Computed values

optPBE-vdW run on Mo2Ga2C [P63/mmc] finished: volume = 15 Å³ per atom
OFR2 run on CuV2O6 [Amm2] finished: volume = 14 Å³ per atom
PET-OMat-S (machine-learned potential) run on Ti2Cu3 [P4/nmm] finished: volume = 14 Å³ per atom [observed: volume = 13.67 Å³/atom (diffraction)]
GFN1-xTB (tight binding) run on In3Al5PAs7 [R3m] finished: volume = 23 Å³ per atom
SevenNet-0 (machine-learned potential) run on Ga4AlBAs6 [P3m1], -2% biaxial strain in the (11-20) plane finished: volume = 21 Å³ per atom
r²SCAN+D3(BJ) run on CuInSb [I4mm] finished: volume = 21 Å³ per atom
PET-OMAD-S (machine-learned potential) run on NbAu2 [P6/mmm], +2% (0001) biaxial strain finished: volume = 17 Å³ per atom [observed: unstrained NbAu2 (P6/mmm): volume = 16.69 Å³/atom (diffraction)]
rev-vdW-DF2 run on NbWS4 [Cm] finished: volume = 18 Å³ per atom
DFT-PBEsol run on KAgO2 [Cmcm] finished: volume = 19 Å³ per atom
DFT-r2SCAN run on Ag2CuAl4 [R3m] finished: volume = 16 Å³ per atom
DFT-PBEsol run on Ag2ZnSiSSe3 [Cm], +2.4% (001) biaxial strain finished: volume = 23 Å³ per atom
DFT-PBEsol run on Ta3SnC [Cmcm] finished: volume = 16 Å³ per atom